L10 PdAu in P4/mmm was studied in PET-OMAD-S (machine-learned potential), where its volume equals 16 Å³/atom.
Ga5AlSiAs5 in R3 (far pair) was studied in PBE+D3(BJ), where its theoretical highest occupied to lowest unoccupied eigenvalue gap equals 0.000 eV.
Ni$_{3}$Ag in Pm$\bar{3}$m, no. 221 was studied in rSCAN, where its average DOS within approximately ±0.4 eV of the Fermi level equals 1.062 states/eV per atom, its spin polarisation in the vicinity of the Fermi level equals -69.07 % and its max. atomic spin moment m$_{s}$ equals 0.565 μB.
the RhCuAl$_{4}$ (100) surface in I422, no. 97 (9.0 Å film) was studied in DFT-PBE (remark: doubtful), where its γ$_{surf}$ equals 1.6 J m⁻².
β-WSi$_{2}$ was studied in WC, where its theoretical highest occupied to lowest unoccupied eigenvalue gap equals 0.023 eV.
Al3BP4 in P-43m was studied in DFT-PBEsol (remark: doubtful), where its average ε$_{∞}$ equals 9.593 and its directionally averaged long-wavelength refractive index equals 3.097.
RuPt$_{3}$Ni$_{2}$ in C2/m, no. 12 was studied in SevenNet-0 (machine-learned potential), where its ΔH$_{f}$ equals 0.0 eV atom⁻¹.
In3AlGaP5 in Cm was studied in DFT (LDA), where its volume equals 23 Å³/atom.
the CaMg$_{2}$Sb$_{2}$ (0001) surface in P$\bar{3}$m1, no. 164 (22.4 Å film) was studied in HSE06@PBE, where its theoretical min. direct gap equals 2.317 eV.
Within DFT (LDA), the B$_{2}$NP (11$\bar{2}$0) surface in R3m, no. 160 (7.2 Å film) is found to have a γ$_{surf}$ of 0.9 J m⁻².
Pb substituting for Li in LiVO3 in R-3 (12.5% Pb) was studied in DFT-PBEsol, where its unit cell dimension a equals 4.956 Å, its c-axis lattice parameter equals 14.49 Å, its ⟨d$_{NN}$⟩ (dopant site, 6-fold coordination) equals 2.380 Å and its atomic volume change ΔΩ/Ω$_{0}$ equals 6.968 %.
alpha-GeSe was studied in DFT-r2SCAN, where its theoretical min. direct gap equals 1.129 eV. Measurements on GeSe (Pnma) find a smallest direct gap of 1.15 eV (single crystal, room-temperature absorption).
the Co$_{2}$Cu$_{2}$Al (110) surface in Imm2, no. 44 (8.3 Å film) was studied in DFT-r2SCAN, where its magnetization M equals 0.6 μB per atom.
A Br atom occupying a S lattice site in ordered BeSe$_{0.75}$S$_{0.25}$ in P$\bar{4}$3m, no. 215 (1 in 4) was studied in PBE+D3(BJ) (remark: doubtful), where its total magnetization of the cell equals 0.000 μB and its max. atomic spin moment m$_{s}$ equals 0.000 μB.
Within DFT-PBE, a Fe atom occupying an Al lattice site (next to 8 Al and 4 Ta) in ordered Ta$_{0.5}$Nb$_{0.5}$Al$_{3}$ in P4/mmm, no. 123 (1 in 24) is found to have a unit cell dimension a of 3.851 Å, a c-axis lattice parameter of 8.590 Å, a ⟨d$_{NN}$⟩ (dopant site, 12-fold coordination) of 2.803 Å and an atomic volume change ΔΩ/Ω$_{0}$ of -0.279 %.
Within WC, the Pb$_{3}$C$_{2}$Ge (11$\bar{2}$0) surface in P3m1, no. 156 (8.0 Å film) (remark: doubtful: it includes the strain energy of another functional's geometry) is found to have a γ$_{surf}$ of 0.6 J m⁻².
Within DFT-PBEsol, the ordered W$_{0.5}$Mo$_{0.5}$ (010) surface in Cmmm, no. 65 (9.0 Å film) (remark: doubtful) is found to have an average DOS within approximately ±0.2 eV of the Fermi level of 0.883 states/eV per atom.
Within SevenNet-l3i5 (machine-learned potential), the Mo$_{6}$C$_{5}$ (110) surface in C2/m, no. 12 (4.4 Å film) is found to have a γ$_{surf}$ of 1.8 J m⁻².
Cu substituting for Pb (site 2 of 2) in Pb2ZrTiO6 in P4mm (1 in 6) was studied in DFT (LDA) (remark: doubtful: it includes the strain energy of another functional's geometry), where its energy of substitution equals 2.4 eV.
Within vdW-DF2, a Si atom occupying a P lattice site in Al$_{2}$NP in R3m, no. 160 (1 in 7) is found to have a theoretical highest occupied to lowest unoccupied eigenvalue gap of 0.000 eV.
Within DFT-PBEsol, the PbSnSSe (11$\bar{2}$0) surface in R3m, no. 160 (10.5 Å film) is found to have a γ$_{surf}$ of 0.4 J m⁻².
Within DFT-PBEsol, Mo$_{2}$Co$_{2}$Ni in I4/mmm, no. 139 is found to have a volume of 12 Å³/atom.
CoTa2O6 in P42/mnm was studied in DFT-r2SCAN, where its magnetization M equals 0.3 μB per atom.
Within PBE+D3(BJ), a two-dimensional (2D) nanosheet of ZrVAs$_{2}$Cl$_{2}$ in Pm, no. 6 (1 layer) is found to have a mean nearest-neighbour distance of 2.501 Å, a vertical distance between the top and bottom atoms of 3.272 Å, a unit cell dimension a of 3.464 Å and a lattice parameter b of 6.062 Å.